DFT (PBEsol) predicts that In2AsBi (I-42d, #122) has a minimum optical phonon frequency ω_min at the Γ point (imaginary modes negative) of 28.72 cm^-1.
DFT (PBEsol) predicts that delafossite PdCoO2 (R-3m) (+1% uniaxial strain along [0001]) has a minimum optical phonon frequency ω_min at the Γ point (imaginary modes negative) of 159.4 cm^-1, a ρ_ab (phonon-limited, 300 K) of 3.034 μΩ·cm, a c-axis resistivity due to electron-phonon scattering at room temperature of 311.7 μΩ·cm, an electron-phonon coupling constant λ of 0.052 and a conduction-electron mean free path at room temperature of 47.42 nm. Experiment gives PdCoO2 (delafossite 3R, R-3m) a resistivity of 3.1 μΩ cm (in the basal plane, 295 K, four-wire transport on focused-ion-beam-patterned crystal). Experiment gives unstrained PdCoO2 (R-3m) a resistivity of 1070 μΩ cm (single crystal, along c, 300 K).
LAK gives Ga3NP2 (Pmm2, #25) a theoretical energy gap of 0.22 eV.
hybrid DFT (HSE06) predicts that ZnSiO3 (R3c, #161) has a B_0 of 263 GPa. In the lab, ZnSiO3 (high-pressure P21/c clinopyroxene) shows a bulk modulus of 68 GPa (K0 of high-pressure phase).